compound & space group & case & method & remark & result & lab value \\
\hline
intermetallic Ni4CuAl3 & P4/mmm, #123 & - & DFT-PBEsol & - & ρ(300 K) 7.1 micro-ohm cm & - \\
YTaAs & I4/mmm & +0.75% biaxial strain in the (001) plane & optB88-vdW & - & near-Fermi-level density of states (DOS, window half-width ≈ 0.2 eV) 0.658 states/eV per atom; strain energy 1.789 meV per atom; mean in-plane normal stress in the tension-positive convention 1.863 GPa & - \\
intermetallic BaRhAl2 & R-3m, #166 & - & DFT-PBEsol & - & ρ(300 K) 32.2 micro-ohm cm & - \\
intermetallic LiLuZn & P-62m, #189 & - & DFT-r2SCAN & - & bulk modulus B 50 GPa & - \\
CsTaTeO6 & P312, #149 & - & DFT-PBEsol & - & min. optical phonon freq. at Γ (imag. as negative) 51.61 cm-1; mean electronic dielectric constant ε∞ 3.429; direction-averaged n(0) 1.852; signed birefringence (nε − nω) -0.342 & - \\
B2CSe & I-42d, #122 & - & MACE-MPA-0 (machine-learned potential) & - & heat of formation 0.10 eV/atom & - \\
Cd2Zn3STe4 & R3m & - & DFT-HSE06 & - & calculated band gap 1.06 eV & - \\
scandium cadmium aluminum oxide (ScCd3AlO6) & R3m, #160 & - & DFT-PBEsol & doubtful & low-frequency dielectric constant 15.3 & - \\
L12 trinickel silicide & - & - & DFT-r2SCAN & - & min. optical phonon freq. at Γ (imag. as negative) 211.3 cm-1 & - \\
Ba2Pt3 & R-3m & - & MACE-MPA-0 (machine-learned potential) & - & heat of formation -0.63 eV/atom & - \\
intermetallic LaPd4Al3 & R-3m, #166 & - & PET-OMat-S (machine-learned potential) & - & GH 37.41 GPa; Hill-averaged Young's modulus 99.96 GPa; elastic stiffness coefficient c11 171.6 GPa; elastic stiffness coefficient c12 89.60 GPa; elastic stiffness coefficient c13 67.08 GPa; elastic stiffness coefficient c33 136.9 GPa & - \\
YNiCdSi2 & I-4m2 & on the lattice of YNiZnSi2 & DFT-HSE06 & - & near-Fermi-level density of states (DOS, window half-width ≈ 0.2 eV) 0.178 states/eV per atom & - \\
Janus SnSSe & P3m1, #156 & under uniaxial strain of +2% in the [11-20] direction & DD-r²SCANH & - & calculated band gap 1.62 eV & SnSSe (alloy, P-3m1): band gap = 1.59 eV (nanostructure, diffuse reflectance) \\
sodium silver gold fluoride (Na3Ag2AuF6) & C2/m, #12 & (001) biaxial strain, ε = +0.8% & DFT (LDA) & - & calculated min. direct gap 1.925 eV & - \\
BaCaLa2O5 & Immm & - & r²SCAN+D3(BJ)-ATM & doubtful & direction-averaged hole mass mh (harmonic mean) 1.004 m_e & - \\
intermetallic ZrTi2Ru & P4mm, #99 & - & DFT-HSE06 & - & bulk modulus B 148 GPa & - \\
lanthanum aluminum germanide (LaAlGe) & P-6m2, #187 & - & DFT-HSE06 & without LO-TO splitting & ω_max(Γ) 356 cm-1 & LaAlGe (body-centred tetragonal, I41md): highest zone-centre phonon = 353 cm⁻¹ (single crystal, 300 K, polarised Raman) \\
Ag2ZnGeS3Te & Cm, #8 & - & DFT-r2SCAN & - & calculated band gap 0.46 eV & - \\
K4IBrCl2F4 & Amm2 & -4.5% biaxial strain in the (001) plane, other dimensions held & DFT-PBEsol & - & low-frequency dielectric constant 7.1 & - \\
Y6BiO12 & R-3 & -0.8% uniaxial strain along [0001] & DFT-r2SCAN & - & min. optical phonon freq. at Γ (imag. as negative) 126.5 cm-1 & - \\
Ga3AlP2As2 & Pmm2 & at 1 GPa & DFT-HSE06 & - & calculated band gap 1.86 eV & - \\
Y2SiTe & P4/mmm, #123 & - & TM & - & average volume per atom 26.4 Å^3/atom & - \\
Ga4AlP2Bi2Sb & Cm, #8 & - & DFT-r2SCAN & - & average volume per atom 26.1 Å^3/atom & - \\
Sr2CaSbBr2Cl & P4/mmm & - & PET-OMAD-S (machine-learned potential) & - & average volume per atom 34.1 Å^3/atom & - \\